Simulation summary

ordered Sn0.5Si0.5C (P-4m2, no. 115), at the lattice parameters of GeSiC2 by DFT (PBE) (remark: without LO-TO splitting) → highest Γ-point phonon frequency 838 1/cm
TiTaW2 (P-3m1) by EAM (force field) → average volume per atom 16.7 Å³ per atom
Se1 Te1 W1, freestanding sheet by rev-vdW-DF2 (remark: doubtful) → ionization potential (IP) 5.34 eV
Al1 B1 N2 (P-6m2, no. 187) by rev-vdW-DF2 → electron effective mass 0.82 m_e
Al5 Au1 W2 (P4/mmm, no. 123) by optB88-vdW → theoretical bandgap energy 0.00 eV
HfWTi3C5 (R3m), +2% uniaxial strain along [0001] by DFT (PBE) → theoretical bandgap energy 0.00 eV
Co1 Cu2 Ni4 Pt1 (P3m1, no. 156) by DFT (PBEsol) → net spin moment 0.54 μB/atom
ordered Sn0.125Si0.875C (P3m1, no. 156) by revPBE+D3(BJ) → electron effective mass 0.38 m_e
Hf1 Nb1 Se4 (P2/m, no. 10) by DFT (PBE) → electronic density of states near the Fermi level (within about 0.2 eV) 0.418 states/eV per atom
lutetium orthotantalate (P-4m2, no. 115) by PW91 → theoretical bandgap energy 2.03 eV
ordered Ge0.75Si0.25O2 (P2/m, no. 10), under biaxial strain of +2% in the (100) plane by DFT (LDA) → hole eff. mass (directional harmonic avg.) 1.407 m_e
Cu2 In1 O4 Rb1 (Amm2, no. 38) by PBE+D3 → average volume per atom 14.5 Å³ per atom
ordered Ge1.5Si1.5N4 (Pm, no. 6), ε_[001] = -1%, uniaxial by DFT (PBE) → average volume per atom 11.6 Å³ per atom
N2 Ta1 V1 (P-6m2, no. 187) by DFT (LDA) → electronic density of states near the Fermi level (within about 0.2 eV) 0.111 states/eV per atom
Hg2 S7 Se1 Zn6 (P3m1, no. 156), under biaxial strain of +2% in the (11-20) plane, other dimensions fixed by DFT (PBE) → average nearest-neighbor distance ⟨d_NN⟩ 2.420 Å, shortest S–neighbor distance in the first coordination shell 2.380 Å, first-shell S bond distance (max.) 2.600 Å
Hf2 N5 Ta3 (Amm2, no. 38) by DFT (r2SCAN) → electronic density of states near the Fermi level (within about 0.2 eV) 0.464 states/eV per atom
AgGaSSe (Pc), P1 order with 50% unlike pairs by RPBE → hole eff. mass (directional harmonic avg.) 0.290 m_e, energy relative to the ordered I212121 structure 4.841 meV per atom
NiCu5 (C2/m) by DFT (PBEsol) → lattice constant a 4.338 Å, lattice parameter b 7.527 Å, unit cell dimension c 4.333 Å, mass density 9.350 g/cm³, average nearest-neighbor distance ⟨d_NN⟩ 2.497 Å, cell angle beta (conventional cell) 109.1 degrees
Cu3Au-type Pt3Ni by DFT (LDA) (remark: doubtful) → net spin moment 0.25 μB/atom
Ga1 In1 Se1 Te1 (R3m, no. 160), under biaxial strain of +1.5% in the (0001) plane, other dimensions fixed by PBE+D3(BJ) (remark: without LO-TO splitting) → highest Γ-point phonon frequency 239 1/cm
As1 Ga3 Sb2 (Imm2, no. 44), strained +1.8% in shear between [010] and [001] by DFT (r2SCAN) → average nearest-neighbor distance ⟨d_NN⟩ 2.526 Å, shortest Ga–neighbor distance in the first coordination shell 2.453 Å, first-shell Ga bond distance (max.) 2.665 Å
Ni1 Pt1 (R-3m, no. 166) by SevenNet-0 (machine-learned potential) → formation enthalpy -0.03 eV per atom; vs experiment: Ni1 Pt1 (P4/mmm): formation enthalpy -19 kJ/mol (298 K, calorimetry)
C2 N2 Nb3 Zr1 (Pm, no. 6), at the lattice parameters of TaNb3C2N2 by LAK → electronic density of states near the Fermi level (within about 0.2 eV) 0.488 states/eV per atom
PbSnAsBi (R3m) by DFT (PBE) → lattice constant a 4.977 Å, unit cell dimension c 20.34 Å, mass density 6.963 g/cm³, average nearest-neighbor distance ⟨d_NN⟩ 2.873 Å